Simulation summary

[r²SCAN+U] trigonal Zn4FeScO7 (P3m1): volume = 12 Å³/atom
[DFT (PBE)] rhombohedral Ge2AsS2 (R3m): formation energy = -0.2 eV/atom
[DFT (r2SCAN)] orthorhombic CuAu(CN)2 (Immm): formation energy = 0.3 eV/atom
[DFT (r2SCAN)] Fe5Pt3N (I-4m2): formation energy = -0.2 eV/atom
[DFT (r2SCAN)] hexagonal ScMn8Ge4 (P6/mmm): formation energy = -0.1 eV/atom
[r²SCAN+rVV10] ZnAl2S4 (Fd-3m): volume = 18 Å³/atom [experiment: volume = 17.88 Å³/atom (diffraction)]
[DFT (r2SCAN)] TiPd (Cmcm): volume = 16 Å³/atom [experiment: TiPd (Pm-3m): volume = 16.08 Å³/atom (diffraction)]
[DFT (r2SCAN)] orthorhombic La3Pd4Zn4 (Immm): magnetic moment = 0.0 μB/atom
[r²SCAN+U+rVV10] Co2CrBr6 (Pnnm): volume = 25 Å³/atom
[DFT (PBE)] tetragonal MnTaWO6 (P42nm): largest atomic moment = 3.74 μB, magnetisation = 0.00 T, lead of parallel spins over the best other order = -15 meV per magnetic atom
[r²SCAN+rVV10] hexagonal potassium arsenide (P63/mmc): calculated least direct gap = 0.58 eV
[DFT (r2SCAN)] Na2C2 (C2/m): calculated least direct gap = 4.37 eV
[DFT (r2SCAN)] monoclinic ZnCr2O2Cl4 (Cm) (remark: the magnetic order is undecided): magnetic moment = 0.7 μB/atom
[DFT (r2SCAN)] orthorhombic KAuSb (Pmmn): volume = 32 Å³/atom
[DFT (r2SCAN)] orthorhombic ScPtGa2 (Cmcm): calculated band gap = 0.0 eV
[DFT (r2SCAN)] tetragonal MgZr2 (I4/mmm): magnetic moment = 0.0 μB/atom
[DFT (r2SCAN)] hexagonal La3TiAs5 (P63/mcm): volume = 23 Å³/atom
[r²SCAN+rVV10] rhombohedral ordered HgI0.5Br1.5 (R-3): volume = 36 Å³/atom
[hybrid DFT (HSE06)] CdBr2 (P63mc): calculated least direct gap = 4.06 eV [experiment: CdBr2 (R-3m): band gap = 4.47 eV]
[hybrid DFT (HSE06)] orthorhombic NbO2I (Pnma): calculated least direct gap = 2.06 eV
[r²SCAN+D4] monoclinic SbNS2F6 (C2/m): volume = 17 Å³/atom
[r²SCAN+rVV10] hexagonal Cs3MnBr5 (P63/mcm): largest atomic moment = 4.55 μB, magnetisation = 0.00 T, lead of parallel spins over the best other order = -5 meV per magnetic atom
[hybrid DFT (HSE06)] thallium cadmium fluoride fluoroperovskite (Pm-3m): calculated least direct gap = 5.52 eV, density = 7.05 g/cm³, energy above competing phases = -10 meV/atom [experiment: density = 7.309 g/cm³ (perovskite (cubic), 298 K, X-ray)]
[HSEsol] tetragonal RbPb2ClF4 (P4/mmm): formation energy = -2.3 eV/atom
[DFT (r2SCAN)] WNi (I41/amd): formation energy = 0.2 eV/atom
[DFT (PBE)] orthorhombic cesium metavanadate (Pbcm): density = 3.37 g/cm³, energy above competing phases = -41 meV/atom, cohesive energy = 5.48 eV/atom
[r²SCANh] YCuOS (P4/nmm): magnetic moment = 0.0 μB/atom
[DFT (PBE)] hexagonal HoV2B6 (P6/mmm): bulk modulus = 237 GPa
[DFT (r2SCAN)] tetragonal KCa2N6 (I4/mmm): volume = 14 Å³/atom
[DFT (r2SCAN)] monoclinic Ni11Zn (C2/m): volume = 11 Å³/atom
[hybrid DFT (HSE06)] triclinic tin(IV) iodate (P-1): calculated band gap = 4.2 eV [experiment: band gap = 3.96 eV]
[rev-vdW-DF2] monoclinic dichlorine tetroxide (P21): magnetic moment = 0.0 μB/atom